First-principles data

Task: estimate the DFT-PBE result for TiTaSiGe (Pm, No. 6).
Answer: D(E) averaged from about 0.2 eV below to about 0.2 eV above E_F 0.537 states/eV per atom

Q: What does DFT-PBE give for Al2Ga3N5 (I-4m2, No. 119) (+1% strain applied along the [001] axis)?
A: The avg. transverse strain ε_T is -0.338 %.

Task: estimate the DFT-PBEsol result for HFeO2 (Cmcm, No. 63) (C2/m starting geometry).
Answer: volume 8.2 Å³/atom
Experiment gives it a volume of 9.26 Å³/atom (diffraction).

Q: What does HSE06@PBE give for Cs2FCl (P4/mbm, No. 127)?
A: The theoretical minimum direct band gap is 6.267 eV.